Computed values

A neutral vacant Nb site (site 1 of 5) in Nb₅WCN₅ (space group Cm) (36-atom supercell, elemental reference states) was studied in MS1 (remark: doubtful: it includes the strain energy of another functional's geometry), where its formation enthalpy equals 2.53 eV. CuSbTe (space group Pnma) was studied in PBEsol, where its lowest zone-center optical phonon frequency (negative if imaginary) equals 29.53 cm⁻¹. Co₃Ni₂ (112̄0) (space group R3̄m) (4.9 Å thick film) was studied in PBEsol, where its avg. NN distance rNN equals 2.361 Å, its vertical distance between the film's topmost and bottommost nuclei equals 3.491 Å and its minimum nearest-neighbour distance equals 2.354 Å. Within r²SCAN+D3(BJ)-ATM, a vanadium substitutional on Ga in rhombohedral perovskite lanthanum gallate (1-in-8 replacement) is found to have a net spin magnetic moment per cell of 2 μ_B and a maximum local spin moment of 1.592 μ_B. Within PET-MAD-S 1.6 (machine-learned potential), a neutral vacant Tl site in TlCuF₃ (space group I4/mcm) (30-atom supercell, elemental reference states) is found to have a formation enthalpy of 2.64 eV. Measurements on bulk CdBr2 (R-3m) find a band gap of 4.5 eV. A sheet of CdCl2-type CdBr2 (space group R-3m) (1 layer) was studied in HSE06@PBE, where its computed bandgap equals 4.42 eV. V6MoWMn8 (space group Fmmm) was studied in PET-OMat-S (machine-learned potential), where its atomic volume equals 12.3 Å³/atom. As measured, bulk AgCuS (room-temperature orthorhombic (beta), Cmc21) has a band gap of 0.9 eV (optical diffuse reflectance). Within LDA, silver copper sulfide (100) (space group Pnma) (15.9 Å thick film) is found to have a computed minimum direct band gap of 0.344 eV. A Pd substitutional on Pt (next to 8 Al and 2 Cu) in RhPt₂CuAl₈ (space group P422) (1-in-4 replacement) was studied in PBEsol, where its substitutional energy equals 0.52 eV. Within LDA, a neutral N interstitial in Sb8Te3 (space group C2/m) (33-atom cell) is found to have an electronic DOS in a window of about ±0.4 eV centered on the Fermi energy of 0.256 states/eV per atom. Within DD-RSH-CAM, a Lu substitutional on Ca in CaCrF₅ (space group C2/c) (1-in-4 replacement) is found to have a computed largest Eg near the Fermi energy of 5.430 eV, a computed E_gap (HOMO-LUMO) of 2.171 eV, a net spin magnetic moment per cell of 13 μ_B and a maximum local spin moment of 3.002 μ_B. Within r2SCAN, BaAg2SiSe2Te2 (space group Fmm2) is found to have a lattice parameter a of 10.14 Å, a b of 10.72 Å and a lattice parameter c of 8.627 Å. Te substituting for Br in Tl2PdCl3Br (space group Amm2) (1 in 4) was studied in mBEEF (remark: doubtful: it includes the strain energy of another functional's geometry), where its substitutional energy equals 1.86 eV. The (001) surface of TiTa (space group P4/nmm) (19.3 Å film) was studied in EAM (force field), where its surface energy σ equals 1.25 J/m2. Within r2SCAN, a Si substitutional on B in beta-ytterbium borate (1-in-8 replacement) (remark: 4f levels left out; 4f moments left out) is found to have a net spin magnetic moment per cell of 1 μ_B and a maximum local spin moment of 0.263 μ_B. Ag₂HgGeS₂Te₂ (space group Fmm2) was studied in r2SCAN, where its electronic DOS in a window of about ±0.4 eV centered on the Fermi energy equals 0.095 states/eV per atom.